{"compound": "B2 RuGa", "space_group": "Pm-3m", "method": "DFT (r2SCAN)", "remark": "without LO-TO splitting", "ω_max(Γ) [cm⁻¹]": 209}
{"compound": "zinc blende gallium antimonide", "system": "+1.6% (110) biaxial strain", "experiment": "GaSb (F-43m): highest zone-centre phonon 226 cm⁻¹ (by Raman scattering, on a bulk sample)", "method": "PBE+D4", "remark": "doubtful: the pseudopotential, basis or grid may have caused an error; without LO-TO splitting", "ω_max(Γ) [cm⁻¹]": 222}
{"compound": "zinc blende indium antimonide", "space_group": "F-43m", "system": "+2% (001) biaxial strain", "experiment": "unstrained InSb (zinc blende, F-43m): highest zone-centre phonon 180 cm⁻¹ (Raman spectroscopy)", "method": "DFT (PBE)", "remark": "without LO-TO splitting", "ω_max(Γ) [cm⁻¹]": 163}
{"compound": "calcium chloride", "space_group": "P42/mnm", "method": "DFT (PBE)", "remark": "without LO-TO splitting", "ω_max(Γ) [cm⁻¹]": 240}
{"compound": "Nb2Se5", "space_group": "Cmmm", "method": "SevenNet-l3i5 (machine-learned potential)", "remark": "without LO-TO splitting", "ω_max(Γ) [cm⁻¹]": 231}
{"compound": "HgZnSSe", "space_group": "P3m1", "system": "+0.8% (0001) biaxial strain", "method": "PET-MAD-S 1.6 (machine-learned potential)", "remark": "without LO-TO splitting", "ω_max(Γ) [cm⁻¹]": 303}
{"compound": "PdPb2Zn", "space_group": "Pmm2", "method": "MACE-MPA-0 (machine-learned potential)", "remark": "without LO-TO splitting", "ω_max(Γ) [cm⁻¹]": 164}
{"compound": "B2NP", "space_group": "P3m1", "system": "+2% (11-20) biaxial strain", "method": "DFT (PBE)", "remark": "without LO-TO splitting", "ω_max(Γ) [cm⁻¹]": 903}
{"compound": "AlGaN2", "space_group": "P3m1", "system": "-3% biaxial strain in (11-20), no Poisson relaxation", "method": "r²SCAN+rVV10", "remark": "without LO-TO splitting", "ω_max(Γ) [cm⁻¹]": 782}
{"compound": "NaKH2S2", "space_group": "Pccm", "method": "PET-OMat-S (machine-learned potential)", "remark": "doubtful: it relaxed to a cell whose proportions differ from the given one's by over 8%; without LO-TO splitting", "ω_max(Γ) [cm⁻¹]": 2583}
{"compound": "ZrCrN2", "space_group": "P-6m2", "method": "SevenNet-0 (machine-learned potential)", "remark": "not the ground state; without LO-TO splitting", "ω_max(Γ) [cm⁻¹]": 493}
{"compound": "In2PAs", "space_group": "P-4m2", "system": "under +1.2% shear between [110] and [001]", "method": "RPBE", "remark": "without LO-TO splitting", "ω_max(Γ) [cm⁻¹]": 275}